## ordered PbSe0.5Te0.5 (#166)
LDA results
calculated widest gap near the Fermi level: 0.346 eV
calculated gap between filled and empty levels: 0.346 eV
measured: PbSe0.5Te0.5 (alloy, Fm-3m): band gap = 0.3 eV (300 K, optical gap)